At the PBEsol level, Rh4RuSi5 in #65 shows a cell volume per atom of 12.7 A^3/atom.
At the r²SCAN+rVV10 level, Mo2Hf3Se9Te in #156 (under 2 GPa pressure) shows a cell volume per atom of 22.6 A^3/atom.
At the PET-OMat-S (machine-learned potential) level, CdAg2SiTe4 in #40 shows a cell volume per atom of 32.9 A^3/atom.
According to PBEsol, MoCs2OCl5 in #107 has a cell volume per atom of 29.0 A^3/atom.
Measurements on Fe (Im-3m) find a volume of 11.70 Å³/atom (8 K, diffraction). At the r²SCAN level, A15 Fe shows a cell volume per atom of 12.0 A^3/atom.
According to HSE06, IrSr2Ge in #160 has a cell volume per atom of 33.4 A^3/atom.
According to r²SCAN, Au6PdTi in #12 (uniaxial [100] strain of -2%) has a cell volume per atom of 16.9 A^3/atom.
At the PBEsol level, Ga3Cu2NiZrSc2 in #38 shows a cell volume per atom of 15.6 A^3/atom.
According to HSE06, ZnCaSeTe in #160 has a cell volume per atom of 32.0 A^3/atom.
Measurements on C6H4BrNO (P21/c) at ambient pressure find a volume of 12.52 Å³/atom (290 K, diffraction). At the r²SCAN+D3(BJ) level, C6H4BrNO in P21/c (at 6 GPa) shows a cell volume per atom of 9.3 A^3/atom.
At the PBEsol level, Zr4N2O5 in #108 ((110) in-plane biaxial strain of -1%) shows a cell volume per atom of 11.6 A^3/atom.
According to EAM (force field), Co4PdCu in P-6 (+0.8% uniaxial strain along [11-20]) has a cell volume per atom of 11.9 A^3/atom.
According to MACE-MPA-0 (machine-learned potential), Sn2Zr2S7Se in #8 has a cell volume per atom of 24.6 A^3/atom.
According to MACE-MPA-0 (machine-learned potential), Sn2Zn4SeTe5 in #156 has a cell volume per atom of 25.9 A^3/atom.
According to r²SCAN, In3Au3Ni3Pd in #156 has a cell volume per atom of 17.3 A^3/atom.
According to PBEsol, CoCr3 in #223 (uniaxial [001] strain of -0.8%) has a cell volume per atom of 10.8 A^3/atom.